First-principles data

CsCl-type FeTi
functional: MACE-MPA-0 (a learned potential that was trained on PBE), at its own relaxed structure and not DFT's
atomic volume: 12.9 Å³ per atom
observed: volume 13.18 Å³/atom (diffraction)

spinel Cr2HgS4
functional: DFT (PBE)
remark: without LO-TO splitting
highest optical phonon frequency at Γ: 360 1/cm

D022 Al3Ti in I4/mmm
functional: PBE0
E_form: -0.45 eV/atom
observed: formation enthalpy -145.6 kJ/mol (300 K)

inverse spinel TiFe2O4 in Imma
functional: r2SCAN0
μ_spin(Fe): 3.48 μ_B
observed: TiFe2O4 (phase not stated): ordered moment 4.2 μB (for Fe, 4.2 K)